## YSc4In3N8 (Pm), +2% biaxial strain in the (001) plane, other dimensions held
GGA-PBEsol results
computed band gap: 1.08 eV

## PbPt₂ZrCa (Cmmm, orthorhombic), pressurized to 2 GPa
r2SCAN+rVV10 results
computed band gap: 0.00 eV

## LaNbO4 (P-4m2)
GGA-PBE results
computed band gap: 1.34 eV
measured: LaNbO4 (C2/c): optical gap = 4.35 eV (from a fit that allows for excitons, at an unstated temperature, by diffuse reflectance, on a powder)

## ordered PbS₀.₅Se₀.₅ (P4/nmm, tetragonal), -0.75% (001) biaxial strain
WC results
remark: doubtful: the result may owe much to the strain of another method's geometry
computed band gap: 0.23 eV
measured: unstrained PbS0.5Se0.5 (alloy, Fm-3m): band gap = 0.33 eV (300 K)

## TaNbCN (P-6m2), -2% biaxial strain in the (0001) plane
GGA-PBEsol results
computed band gap: 0.00 eV

## CuCdInO3 (P3m1), at 20 GPa
WC results
computed band gap: 0.00 eV

## Nb₂AgLiO₆ (R3, rhombohedral)
HSE06@PBE results
computed band gap: 4.54 eV

## niobium pentoxide (Pbam, orthorhombic)
r2SCAN0 results
computed band gap: 4.87 eV
measured: Nb2O5 (U3O8 type): band gap = 3.3 eV

## bismuth bromide (P6₃/m, hexagonal)
HSE06@PBE results
computed band gap: 3.48 eV

## Ga₃N₂Sb (P3m1, trigonal)
HSE06 results
computed band gap: 0.00 eV

## AlGaNAs (P3m1, trigonal), under uniaxial strain of +4.5% in the [11̄00] direction, other dimensions fixed
GGA-PBEsol results
computed band gap: 0.00 eV

## calcium oxide
PBE+D3(BJ) results
computed band gap: 3.62 eV
measured: band gap = 7.0 eV